With DFT (PBE), we obtain for Li2Ba2Cd3Sn3 [Cm] (-2.25% biaxial strain in the (100) plane) a DOS within ~0.2 eV of EF of 0.489 states/eV per atom.

Calculations on Hf4ZrN5 [R-3m] (+0.5% uniaxial strain along [11-20]) with MACE-MPA-0 (machine-learned potential) yield a cell volume per atom of 11.8 Å^3/atom.

With HSE06@PBE, we obtain for baddeleyite-type HfO2 ((100)-plane biaxial strain: +3%) a calculated Eg^dir of 5.931 eV. As measured, unstrained HfO2 (monoclinic, P21/c) has a smallest direct gap of 5.61 eV (powder, 300 K, diffuse reflectance).

Calculations on barium calcium gallium oxide (BaCaGa4O8) [No. 44] ((001)-plane biaxial strain: -1%) with DFT (PBEsol) yield a cell volume per atom of 13.7 Å^3/atom. When unstrained BaCaGa4O8 (Imm2) is measured, the volume is 14.01 Å³/atom (293 K, diffraction).

Calculations on SbMnO3 [I4mm] with DFT (PBE) (remark: doubtful: it includes the strain energy of another functional's geometry) yield a ΔEf of -1.25 eV per atom.

Calculations on ordered Mg0.4Zn0.6O [No. 160] ((11-20)-plane biaxial strain: -0.75%) with PET-MAD-S 1.6 (machine-learned potential) yield a cell volume per atom of 11.7 Å^3/atom.

With DFT (PBEsol), we obtain for gadolinium gallium aluminum oxide (GdGa2AlO6) [No. 146] (uniaxial [0001] strain of +1.5%, laterally clamped) a calculated bandgap of 3.16 eV.

Calculations on Tl5RbCl5Br [No. 47] ((001)-plane biaxial strain: -1.6%) with DFT (PBE) yield a reciprocal of the direction-averaged inverse hole effective mass of 0.493 m_e, a strain-induced change in total energy of 1.545 meV atom⁻¹ and an average in-plane stress (tensile positive) of -0.439 GPa.

Calculations on TiPSe3 [R-3] with PBE+D3(BJ) yield a ΔEf of -0.54 eV per atom.

Calculations on VTiCN [No. 123] with GFN1-xTB (tight binding) yield a bulk elastic modulus of 237 GPa.

With DFT-LDA, we obtain for 15R-SiC [R3m] a cell volume per atom of 10.4 Å^3/atom. Experimentally, SiC (P3m1) has a volume of 10.35 Å³/atom (diffraction).

With r2SCAN meta-GGA, we obtain for zinc-blende AlSb a calculated bandgap of 1.49 eV. Experiment gives it a band gap of 1.6 eV (zincblende, 0 K).